## CoAuC2 (space group Amm2)
DFT (PBE) results
volume per atom: 13.7 Å3/atom

## Ag₂CuSn (space group P2₁/m, No. 11), (001) in-plane biaxial strain of +3%
DFT (PBEsol) results
volume per atom: 17.1 Å3/atom

## Na3ClI2 (space group P-3m1), +3% biaxial strain in the (0001) plane
DFT-LDA results
volume per atom: 27.7 Å3/atom

## cotunnite (PbCl₂) (space group Pnma, No. 62), (010) in-plane biaxial strain of +3.6%, no out-of-plane cell relaxation
HSE06@PBE results
calculated minimum direct band gap: 4.942 eV
experiment: PbCl2 (Pnma): band gap = 4.86 eV (probably a direct gap, at an unstated temperature, from optical spectra, on microcrystals embedded in NaCl)

## InGaS₃ (space group P6₃/mmc, No. 194)
DFT (PBE) results
a-axis lattice constant: 4.017 Å
unit-cell parameter c: 15.61 Å
density: 4.273 g/cm³
mean nearest-neighbor separation: 2.481 Å

## WC-type WN, +0.5% strain applied along the [1-100] axis
DFT (PBEsol) results
mean transverse strain ε_trans: -0.124 %

## MoWS6 (space group P4mm)
AM05 results
density of states N(E) averaged over approximately EF ± 0.2 eV: 0.251 states/eV per atom

## Hf2ZrGeSi2N8 (space group C2), +1% uniaxial strain along [010]
HSE06@PBE results
calculated minimum direct band gap: 3.080 eV